Computed values

Q: What does AM05 give for Li2CO3 (P63/mcm) (remark: without LO-TO splitting)?
A: The top zone-centre optical mode is 1426 cm-1.
In experiments on Li2CO3 (C2/c), the highest zone-centre phonon is 1468 cm⁻¹ (powder, ATR infrared spectroscopy).

Q: What does DFT-r2SCAN give for Al2GeGa5 (P3m1, No. 156)?
A: The crystallographic density D_x is 4.510 g/cm^3, the mean NN distance is 2.534 Å, the unit-cell parameter a is 4.165 Å, the cell length c is 11.65 Å and the mean radius of the first coordination shell around the aluminum site is 2.627 Å.

Q: What does DFT-PBEsol give for an ultrathin sheet of W3MoSe8?
A: The VBM depth below vacuum is 5.19 eV.

Task: estimate the HSE06@PBE result for cubic cesium tin(IV) bromide.
Answer: computed energy gap 2.36 eV

Task: estimate the TPSS result for SnBiBr (P3m1, No. 156) (remark: doubtful: it includes the strain energy of another functional's geometry).
Answer: formation energy from the elements -0.23 eV/atom

Task: estimate the DFT-PBEsol result for ZrNbFe4 (F-43m, No. 216) (remark: doubtful: it includes the strain energy of another functional's geometry).
Answer: formation energy from the elements -0.23 eV/atom

Q: What does DFT-PBE give for Ti3VO6 (Pm, No. 6) (+2% axial strain in the [010] direction)?
A: The net magnetization is 0.02 Bohr magnetons per atom.

Q: What does DFT-PBEsol give for Ga3P2Sb (P3m1)?
A: The average volume per atom is 22.7 Å³/atom.